First-principles data

Within HSE06+D3, C2N2Te2 (P212121) (at 4 GPa) is found to have a volume of 20.0 Å³ per atom.
rock-salt ScSb (Fm-3m) was studied in DFT-r2SCAN, where its density of states within about 0.2 eV of the Fermi level equals 0.145 states/eV per atom.
Within DFT-PBEsol, tetragonal Rh<sub>4</sub>Ir (#87) is found to have an elastic constant C33 of 504.1 GPa, an elastic constant C44 of 226.2 GPa, a Poisson's ratio (Hill average) of 0.251, a longitudinal speed of sound in a polycrystal of 6.191 km/s, a transverse speed of sound in a polycrystal of 3.568 km/s and an elastic Debye temperature of 494.1 K.
monoclinic SnTa<sub>3</sub>C<sub>4</sub> (#6) was studied in PET-OMat-S (machine-learned potential) (remark: without LO-TO splitting), where its highest zone-center phonon equals 1094 cm⁻¹.
orthorhombic TlLaS<sub>2</sub> (#74) was studied in DFT-HSE06, where its electron effective mass equals 0.64 electron masses.
orthorhombic InPd<sub>4</sub>Ni (#65) was studied in r2SCAN+rVV10, where its density of states within about 0.2 eV of the Fermi level equals 0.658 states/eV per atom, its spin polarisation near the Fermi level equals -46.04 % and its largest spin moment on one atom equals 0.843 μB.
As measured, unstrained MgGeO3 (Pbca) has an optical gap of 5.68 eV (polycrystal, 295 K, diffuse reflectance). ilmenite-type MgGeO<sub>3</sub> (#148) (uniaxial strain ε = -1% along [0001]) was studied in DFT-PBEsol, where its calculated smallest direct gap equals 4.030 eV.
VNbO5 (P4/nmm) was studied in DFT (LDA) (remark: doubtful: it relaxed to a cell whose proportions differ from the given one's by over 8%), where its hole mass (harmonic mean over directions) equals 2.030 m_e.
Within DFT-r2SCAN, tetragonal TlLa<sub>5</sub>Se<sub>4</sub> (#87) is found to have a density of 6.739 g/cm³, a mean distance to the nearest neighbour of 3.074 Å, a lattice constant a of 9.831 Å, a lattice constant c of 6.195 Å and a mean distance from the Tl site to its 6 nearest neighbours of 3.143 Å.
Within EAM (force field), orthorhombic Cu<sub>4</sub>Ag<sub>3</sub>Ni (#25) is found to have a lowest optical phonon at the zone centre (negative if imaginary) of 85.71 cm⁻¹.
Within DFT-r2SCAN, orthorhombic Sn<sub>8</sub>CuNi (#21) is found to have a formation energy of 0.06 eV per atom.
Bi4Se3 (R-3m) (on the lattice of Sb4Se3) was studied in r2SCAN+D3(BJ), where its density of states within about 0.4 eV of the Fermi level equals 0.150 states/eV per atom.